| Compound | Symmetry | Theory | Cell volume per atom [A^3/atom] | expt. |
|---|---|---|---|---|
| CoMo3P4 | P-6m2, hexagonal | r2SCAN+rVV10 | 14 | - |
| Cs2KFeF6 | Fm-3m | r2SCAN+U | 18 | - |
| RbSmGaH7 | P-1 | r2SCAN | 15 | - |
| MoSnN2 | P2_1/m, monoclinic | r2SCAN+rVV10 | 13 | - |
| NbInBiTe5 | P3, trigonal | r2SCAN+rVV10 | 34 | - |
| Sr5BaAs3 | R-3, rhombohedral | r2SCAN | 35 | - |
| YGeRuO6 | P-31c | r2SCAN | 12 | - |
| beryllium carbide (Be2C) | Fm-3m, cubic | r2SCAN | 7 | volume 6.77 Å³/atom (diffraction) |